Calculated properties

compound  space group  system  theory  remark  result  experiment
Nd3Ga3Ge2O10S3  P-62c  -  DFT-HSE06  -  formation energy -2.24 eV/atom  -
Ca5(PO4)3F  P63/m  -  revTPSS  -  calculated least direct gap 5.85 eV  -
erbium aluminum garnet (ErAG)  -  -  vdW-DF-cx  -  lattice constant a 11.956 Å  a = 11.98 Å (garnet)
Ag2KSbS4  I-42m  -  PBE0  -  calculated least direct gap 3.05 eV  -
rock-salt SrTe  Fm-3m  -  PET-OMAD, Reuss's bound at 300 K, on a structure that the potential relaxed and DFT didn't  -  bulk modulus 34 GPa  bulk modulus = 39.5 GPa (powder)
cubic trivanadium silicide  -  -  r²SCAN+rVV10  -  elastic constant C33 344 GPa; elastic constant C44 81.2 GPa; elastic constant C66 81.2 GPa  C44 = 80.99 GPa (A15, single crystal, 298 K)
B2 thallous chloride  -  -  optB86b-vdW  -  formation energy -1.14 eV/atom  formation enthalpy = -203.7 kJ/mol (cubic)
antifluorite dipotassium sulfide  -  structure from r2SCAN with the rVV10 vdW correction  G0W0 and the Bethe-Salpeter equation, for the lowest exciton, which may be dark or indirect  estimated for the indirect exciton, with the direct one at 3.86 eV  calculated optical gap 3.70 eV  -
β-manganese monoboride  -  -  r²SCAN+rVV10  -  volume 8.3 Å³/atom  volume = 8.59 Å³/atom (300 K, diffraction)
SnGa2GeS6  Fdd2  -  LAK  -  formation energy -0.63 eV/atom  -
1T-zirconium(IV) sulfide  -  -  rev-vdW-DF2  -  lattice constant a 3.657 Å; lattice constant c 5.820 Å  a = 3.662, c = 5.813 Å (octahedral coordination)
cubic lutetium(III) oxide  -  -  r²SCAN0  -  volume 13.9 Å³/atom  volume = 14.04 Å³/atom (diffraction)
kagome Fe3Sn2  R-3m  -  RPBE  -  magnetic moment 1.27 μB/atom  net moment = 1.18 μB/atom (roughly, at 5 K)
Ca5B3O9F  Cm  -  DFT-HSE06  -  calculated least direct gap 5.98 eV  -
Rb2In2(Te4O10)(TeO3)2  P-1  on the r2SCAN structure  DFT-HSE06  -  calculated least direct gap 4.39 eV  -
ErAu2  I4/mmm  -  optB86b-vdW  -  volume 20.1 Å³/atom  volume = 19.94 Å³/atom (diffraction)
Mg10Si3O18H4  Pnn2  -  optB88-vdW  -  isotropic shear modulus 92.9 GPa; isotropic Young's modulus 229 GPa; isotropic Poisson's ratio 0.232; elastic constant C11 265 GPa; elastic constant C12 64.7 GPa; elastic constant C13 90.5 GPa  Mg10Si3O18H4 (superhydrous B, Pnnm): shear modulus = 96.99 GPa (Hill average of single-crystal elastic constants), Poisson's ratio = 0.24 (Hill average of single-crystal elastic constants)
MgCu2-type Al2Ca  -  -  r²SCAN+D3  -  bulk modulus 63 GPa  bulk modulus = 47 GPa
BaSn2S5  Pccn  -  BLYP  -  calculated least direct gap 1.41 eV  -
cesium silver antimony chloride double perovskite  -  -  DFT-PBEsol  -  calculated band gap 1.12 eV  -
zinc-blende aluminium phosphide  F-43m  -  AM05  -  bulk modulus 85 GPa  bulk modulus = 95 GPa
ScOs2  P63/mmc  -  optB86b-vdW  -  volume 16.5 Å³/atom  -
Tl6SI4  P4/mnc  -  r²SCAN+D3  -  lattice constant a 9.185 Å; lattice constant c 9.682 Å  a = 9.176, c = 9.588 Å (293 K, diffraction)
Ga3CuK2Se6  C2/c  structure from r2SCAN with the rVV10 vdW correction  PBE0  -  calculated band gap 3.06 eV  -
niobium iron antimonide (NbFeSb)  F-43m  -  DFT-HSE06  -  calculated least direct gap 2.16 eV  -
mullite-type Ga4Bi2O9  -  -  r²SCAN+D4  -  calculated band gap 3.41 eV  band gap = 2.75 eV (powder)
cubic cadmium(II) fluoride  -  -  r²SCAN+D4  -  bulk modulus 115 GPa  bulk modulus = 105.4 GPa (fluorite, 295 K, adiabatic, ultrasonic pulse)
FeSi-type OsSi  P213  -  DFT-PBE  -  formation energy -0.35 eV/atom  formation enthalpy = -65.2 kJ/mol (298 K)
α-PtTi  -  -  DFT-PBEsol  -  lattice constant a 4.572 Å  a = 4.592, b = 2.761, c = 4.838 Å (powder, on the paper's own axes)
SnGa4Se7  Pc  structure from r2SCAN with the rVV10 vdW correction  DFT-HSE06  -  calculated least direct gap 2.72 eV  band gap = 2.55 eV
bismuth thiophosphate (BiPS4)  Ibca  structure from r2SCAN with the rVV10 vdW correction  r²SCANh  -  calculated least direct gap 2.33 eV  -
strontium tetraborate (SrB4O7)  Pmn2_1  -  DFT-r2SCAN  -  volume 8.4 Å³/atom  volume = 8.37 Å³/atom (diffraction)